First-principles data

ScSbLa<sub>2</sub>O<sub>6</sub> (R3)
functional: GGA-PBEsol
volume: 14.2 Å³/atom

MnFeGe (P6<sub>3</sub>/mmc), pressure: 3 GPa
functional: MACE-MPA-0 (machine-learned potential)
volume: 12.1 Å³/atom

β-cristobalite-type germania (I-42d)
functional: rev-vdW-DF2
volume: 15.9 Å³/atom
experimental value: GeO2 (P42/mnm): volume = 9.26 Å³/atom (diffraction)

Nb<sub>2</sub>MoRu<sub>4</sub>Ag (P4/mmm)
functional: r²SCAN
volume: 15.3 Å³/atom

AgGaSe<sub>2</sub>O<sub>8</sub> (C2/m), under uniaxial strain of +3.6% in the [001] direction
functional: HSE06
volume: 14.6 Å³/atom

V6TeSe (P3), at 6 GPa
functional: r²SCAN
volume: 13.4 Å³/atom

SnSbSe2 (P21/m), -1.5% biaxial strain in the (001) plane
functional: SevenNet-l3i5 (machine-learned potential)
volume: 28.2 Å³/atom

PbSnO<sub>3</sub> (lead metastannate) (R-3)
functional: r²SCAN
volume: 17.2 Å³/atom
experimental value: PbSnO3 (Fd-3m): volume = 15.39 Å³/atom (diffraction)

Co<sub>6</sub>AgCu (C2/m)
functional: EAM (force field)
volume: 12.1 Å³/atom

In2S3 (Cc), -4.5% uniaxial strain along [010]
functional: GGA-PBEsol
volume: 25.4 Å³/atom
experimental value: unstrained In2S3 (R-3c): volume = 21.83 Å³/atom (diffraction)

Ni<sub>2</sub>CuSn (Fm-3m), under uniaxial strain of +2% in the [110] direction
functional: HSE03
volume: 13.1 Å³/atom
experimental value: unstrained Ni2CuSn (Fm-3m): volume = 13.05 Å³/atom (diffraction)

Ru<sub>6</sub>CuRhAl<sub>16</sub> (C2/m), biaxially strained by +3% in the (001) plane
functional: GGA-PBEsol
volume: 14.2 Å³/atom

WRu2Pt (Amm2), -2% biaxial strain in the (001) plane
functional: r²SCAN
volume: 14.3 Å³/atom

BiAs<sub>7</sub>S<sub>12</sub> (Pm), biaxially strained by -0.8% in the (010) plane
functional: rVV10
volume: 22.9 Å³/atom

rock-salt lithium bromide
functional: PET-OMAD-S (machine-learned potential)
volume: 19.8 Å³/atom
experimental value: volume = 20.81 Å³/atom (diffraction)

Ti<sub>2</sub>ScN (R-3m)
functional: HSE06
volume: 14.9 Å³/atom

KNaLiNiO2 (I-4m2)
functional: r²SCAN
volume: 14.6 Å³/atom

CClN (Pmmn)
functional: r2SCAN+D3(BJ)
volume: 19.6 Å³/atom
experimental value: volume = 21.63 Å³/atom (diffraction)

Ba<sub>3</sub>HfZr<sub>2</sub>P<sub>6</sub> (C2/m)
functional: HSE06
volume: 24.6 Å³/atom

AgInTeS (I212121), +1% uniaxial strain along [100]
functional: GGA-PBEsol
volume: 28.1 Å³/atom

Zn<sub>2</sub>SbNi<sub>3</sub>O<sub>8</sub> (R-3m)
functional: optPBE-vdW
remark: not the ground state
volume: 11.1 Å³/atom

Sc<sub>6</sub>TeO<sub>12</sub> (R-3)
functional: MACE-MPA-0 (machine-learned potential)
volume: 11.8 Å³/atom

Sr<sub>2</sub>FeTaO<sub>6</sub> (P4/mmm), biaxially strained by +1% in the (001) plane
functional: PET-OMat-S (machine-learned potential)
volume: 13.2 Å³/atom
experimental value: unstrained Sr2FeTaO6 (P21/c): volume = 12.57 Å³/atom (diffraction)

Ga<sub>2</sub>Al<sub>4</sub>AsSb<sub>5</sub> (Pmm2)
functional: r²SCAN
volume: 28.2 Å³/atom

Nb3Mn8Zn (P3m1)
functional: GGA-PBEsol
volume: 12.4 Å³/atom

Sc3Rh2Pt (P4/mmm), -1% biaxial strain in the (001) plane
functional: r²SCAN
remark: doubtful: the k-mesh, or the interpolation on it, may be too coarse
volume: 16.8 Å³/atom

ZrCoGe (Pnma), +0.5% biaxial strain in the (001) plane
functional: GGA-PBEsol
volume: 15.1 Å³/atom

chalcopyrite zinc tin antimonide, under uniaxial strain of -1.5% in the [100] direction
functional: PET-OMat-S (machine-learned potential)
volume: 32.7 Å³/atom

IrCo<sub>3</sub> (Imm2), biaxially strained by -0.8% in the (001) plane
functional: MACE-MPA-0 (machine-learned potential)
volume: 11.8 Å³/atom

MgSc<sub>2</sub>Fe (P4/mmm), biaxially strained by -1% in the (001) plane
functional: HSE06
volume: 19.0 Å³/atom

LiLuCl4 (I41/a), +1.2% biaxial strain in the (100) plane
functional: MACE-MPA-0 (machine-learned potential)
volume: 22.8 Å³/atom

IrGe (Pnma), pressure: 12 GPa
functional: WC
volume: 14.7 Å³/atom
experimental value: IrGe (Pnma) at ambient pressure: volume = 15.37 Å³/atom (diffraction)